First-principles data

- Lu3Fe2Si2As in #63: r²SCAN heat of formation -0.78 eV per atom
- Bi2Se3 in #58: r²SCAN+rVV10 volume per atom 28.5 Å3/atom; vs experiment: Bi2Se3 (R-3m): volume = 28.38 Å³/atom (diffraction)
- Mo2Se5 in #1: r²SCAN+rVV10 heat of formation -0.62 eV per atom
- Mg4CoNi in #216: r²SCAN B_0 63 GPa
- InGaGe2Te(110) in #20: r²SCAN+rVV10 γ_surf 0.74 J/m²
- AgCO2F2 in P21/c: r²SCAN heat of formation -1.33 eV per atom
- KNaMoO4(010) in #62: r²SCAN γ_surf 0.33 J/m²
- MnCo3Ni4Ge4 in P-3m1: r²SCAN volume per atom 11.9 Å3/atom